Na2ZnGaF7 in Imma, no. 74 by r²SCAN → magnetic moment 0.00 μ_B/atom
Ba4IrO6 in R-3c by r²SCAN → elongation of the equilibrium crystal shape 1.34, flatness of the equilibrium crystal shape 1, largest {hkl} Wulff area fraction 39 %, mean specific surface energy of the Wulff polyhedron 0.78 J/m², E_f of a 5 nm nanoparticle -2.274 eV/atom, Wulff crystal sphericity 0.93
PtGe2 in Cmce by r²SCAN → mean atomic volume 17.5 Å³/atom; vs measured: PtGe2 (Pnnm): volume = 17.39 Å³/atom (diffraction)
HfGeTe3 in Pnma, no. 62, temperature: 300, doping: 20 by a constant relaxation time in r2SCAN with spin-orbit coupling → Seebeck coefficient at 300 K and an electron concentration of 10²⁰ cm⁻³ in the constant relaxation time approximation -150 uV/K, Seebeck coefficient at 300 K and a hole concentration of 10²⁰ cm⁻³ in the constant relaxation time approximation 149 uV/K
LaNiSb in P6_3/mmc, no. 194 by r²SCAN → crystal density 7.42 g/cc, decomposition energy ΔE_d (compound minus competing phases) 55 meV per atom, crystal binding energy relative to isolated atoms 4.68 eV/atom, density of states at the Fermi energy 0.34 per eV per atom
Li6Pt2N3 in Amm2, no. 38 by r²SCAN → elongation of the equilibrium crystal shape 3.08, flatness of the equilibrium crystal shape 1.03, largest {hkl} Wulff area fraction 45 %, mean specific surface energy of the Wulff polyhedron 0.67 J/m², E_f of a 5 nm nanoparticle -0.369 eV/atom, Wulff crystal sphericity 0.80
Y3Ni6Si5 in Immm, no. 71 by r²SCAN → mean atomic volume 14.5 Å³/atom
In7Te10 in R32, no. 155, arsenic at the tellurium position by the study of a defect (r2SCAN+rVV10, against HSE06's band edges) → defect formation energy E_f (E_F at midgap, most favorable chemical potentials) 0.82 eV
BiGaTe in Pnma, no. 62 by r2SCAN+rVV10 → magnetic moment 0.00 μ_B/atom
Cu2CdO4 in I41/a by r²SCAN → mean atomic volume 10.7 Å³/atom
SrV3O7 in Pmmn by r2SCAN+U → computed E_g^dir 2.21 eV
Ti3Pt7 in C2/m by r²SCAN → bulk modulus B_0 245 GPa